First-principles data

| Crystal | Symmetry | System | Theory | Result | observed |
|---|---|---|---|---|---|
| Au₂Nb | P6/mmm | - | r²SCAN | lattice constant a 4.661 Å; lattice constant c 2.744 Å; density 15.66 g/cm³; mean distance to the nearest neighbour 2.709 Å; mean distance from Nb to its 14 nearest neighbours 2.981 Å | a = 4.63, c = 2.73 Å (diffraction) |
| FNa₃Te | Pm3̄m | 4 GPa | r²SCAN | lattice constant a 4.518 Å; density 3.881 g/cm³; mean distance to the nearest neighbour 2.446 Å; shortest distance from Te to its first shell of neighbours 3.195 Å; longest distance from Te to its first shell of neighbours 3.195 Å; change in volume -9.293 % | FNa3Te (Pm-3m) at ambient pressure: a = 4.703 Å (powder, X-ray diffraction) |
| ordered PbSe₀.₆Te₀.₄ | C2/m | - | r²SCAN | lattice constant a 14.79 Å; lattice constant b 4.467 Å; lattice constant c 10.97 Å; density 8.042 g/cm³; mean distance to the nearest neighbour 3.109 Å; β of the conventional cell 119.5 ° | - |
| ordered In₀.₇₅Ga₀.₂₅Se₀.₅S₀.₅ | R3m | (0001)-plane biaxial strain: +1% | r²SCAN+D3(BJ) | lattice constant a 3.914 Å; lattice constant c 48.85 Å; density 4.890 g/cm³; mean distance to the nearest neighbour 2.547 Å; shortest distance from S to its first shell of neighbours 2.532 Å; longest distance from S to its first shell of neighbours 2.535 Å | - |
| SiP | P-3m1 | - | r²SCAN+D3(BJ) | lattice constant a 3.520 Å; lattice constant c 7.610 Å; density 2.402 g/cm³; mean distance to the nearest neighbour 2.256 Å; shortest distance from P to its first shell of neighbours 2.256 Å; longest distance from P to its first shell of neighbours 2.256 Å | SiP (Cmc21): density = 2.4 g/cm³ (powder) |
| BiLiOSe | P4/nmm | (001)-plane biaxial strain: -0.75% | r²SCAN | lattice constant a 3.944 Å; lattice constant c 9.061 Å; density 7.326 g/cm³; mean distance to the nearest neighbour 2.428 Å; shortest distance from O to its first shell of neighbours 2.329 Å; longest distance from O to its first shell of neighbours 2.329 Å | - |
| AuCdNiSr | R3m | - | r²SCAN | lattice constant a 4.541 Å; lattice constant c 15.75 Å; density 8.071 g/cm³; mean distance to the nearest neighbour 2.729 Å; shortest distance from Sr to its first shell of neighbours 2.929 Å; longest distance from Sr to its first shell of neighbours 3.526 Å | - |
| w-AsB | - | - | HSE | lattice constant a 3.358 Å; lattice constant c 5.557 Å; density 5.247 g/cm³; mean distance to the nearest neighbour 2.061 Å; mean distance from As to its 4 nearest neighbours 2.066 Å | AsB (F-43m): density = 5.22 g/cm³ |